Calculated properties

With PET-OMAD-S (machine-learned potential), we obtain for rock-salt potassium bromide a GH of 7.84 GPa, a Hill-averaged Young's modulus of 20.02 GPa, a C11 of 34.96 GPa, a C12 of 4.85 GPa, a C44 of 4.91 GPa and a maximum phonon frequency at Γ (simulation cell) of 116.9 cm^-1. As measured, it has a shear modulus of 7.2 GPa (rocksalt), a Young's modulus of 27 GPa, a C11 of 34.19 GPa (fcc, single crystal, 300 K, adiabatic, ultrasonic), a C12 of 5.8 GPa (NaCl type, single crystal, 298 K, adiabatic) and a C44 of 5.07 GPa (NaCl structure, single crystal, 298 K, adiabatic, ultrasonic). Calculations on CdMgSe₂ (space group #156) (fixed MgZnSe₂ cell) with DFT-PBEsol yield a ⟨dNN⟩ of 2.491 angstrom and an average nearest-neighbor distance at the 4-coordinate Cd site of 2.543 angstrom. Calculations on B2 TiRu (space group Pm-3m) (at 9 GPa) with DFT-r2SCAN yield an average volume per atom of 13.9 Å^3/atom. In experiments on TiRu (Pm-3m) at ambient pressure, the volume is 14.42 Å³/atom (diffraction). With GFN1-xTB (tight binding), we obtain for BN (boron nitride) (space group #42) (biaxially strained by -1% in the (010) plane) a strain energy per atom of 6.402 meV/atom and a mean in-plane stress σ∥ (positive = tensile) of -11.32 GPa.